Simulation summary

DFT-PBE gives EuPd2Ge2 in P4/nmm (-0.75% biaxial strain in the (110) plane) (remark: doubtful) a density of states within about 0.2 eV of the Fermi energy of 1.068 states/eV per atom and a DOS spin polarization near E_F of 54.95 %.

DFT-PBEsol predicts that cubic cesium manganese fluoride has a G_H of 31.75 GPa, a Young's modulus (Voigt–Reuss–Hill average) of 82.72 GPa, a largest local magnetic moment (spin contribution) of 4.498 μ_B, a Poisson's ratio ν_H in the Hill approximation of 0.303, a longitudinal wave speed c_L in a polycrystal of 4.665 km s⁻¹ and a shear sound speed (polycrystalline) of 2.482 km s⁻¹. In experiments on CsMnF3 (Pm-3m), the ordered moment is 4.77 μB (for Mn, 10 K, neutron powder diffraction).

DFT-PBEsol gives Cd3Zn3S5Se in P3m1, no. 156 (remark: without LO-TO splitting) a highest-frequency Γ mode without LO–TO splitting of 335 cm^-1.

WC gives MoTaN2 in Pnnm, no. 58 (remark: doubtful: it includes the strain energy of another functional's geometry) a formation energy from the elements of -0.90 eV atom⁻¹.